With r²SCAN, we obtain for cubic In1 Mn6 N2 Pt1 (Fm$\bar{3}$m) a calculated band-gap energy of 0.00 eV.

Calculations on orthorhombic F5 Fe1 Mn1 (C222$_1$) with r2SCAN+U yield a calculated band-gap energy of 2.06 eV.

With r2SCAN+rVV10, we obtain for orthorhombic Bi1 O4 Y1 (Fddd) (without spin polarization) a formation energy from the elements of -2.19 eV/atom.

With r²SCAN, we obtain for orthorhombic Mo2 Rh6 W1 Zn1 (Amm2) a shear modulus G of 104 GPa and a tensile modulus of 277 GPa.

With r2SCAN+rVV10, harmonic, we obtain for rhombohedral Au1 Cl2 Li1 (R$\bar{3}$m) a lowest Γ-point optical phonon frequency (r2SCAN, negative if imaginary) of 88 cm⁻¹, a highest zone-centre mode frequency from r²SCAN, neglecting LO–TO splitting of 345 cm⁻¹, a minimum r2SCAN phonon frequency at cell-doubling zone-boundary points (negative if imaginary) of 12 cm⁻¹, a frequency of the leading phonon instability in r²SCAN (negative, 0 if no mode is unstable) of 0 cm⁻¹, a phonon cutoff frequency from r2SCAN of 410 cm⁻¹ and a r²SCAN mean phonon frequency of 184 cm⁻¹.

Calculations on trigonal Bi1 Cl6 Y1 (P$\bar{3}$) with r2SCAN+rVV10 yield a net magnetic moment μ of 0.00 Bohr magnetons per atom.

Calculations on orthorhombic B1 Co1 (Cmcm) (without spin polarization) with GGA-PBE yield a formation energy from the elements of -0.38 eV/atom.

With r2SCAN+rVV10, we obtain for orthorhombic Nd(OH)$_3$·2H$_2$O (Pnma) (remark: 4f levels left out) a calculated smallest direct gap of 5.18 eV.

With HSE, we obtain for monoclinic Cl2 I2 Th1 (C2/m) a calculated smallest direct gap of 3.74 eV.

Calculations on rhombohedral Mn2 Ni1 O6 Ti1 (R3) with r2SCAN+U yield a crystal density of 5.12 g/cm³ and an energy above the lowest-energy combination of other phases of 30 meV/atom.

Calculations on cubic Fe2 Na1 O6 Sr1 (Fm$\bar{3}$m) (transition: Curie) with r2SCAN linear response yield a MFA Curie temperature from linear-response J$_{ij}$ of 951 K, a θ$_{CW}$ (linear response) of 951 K and a width of the magnon spectrum calculated by linear response of 245 meV.

Calculations on ilmenite AgSbO3 (R-3) with an optimally tuned hybrid with spin-orbit coupling yield a calculated band-gap energy of 3.34 eV. In the lab, it shows an optical gap of 2.5 eV (at room temperature, by spectroscopic ellipsometry, on a pressed pellet).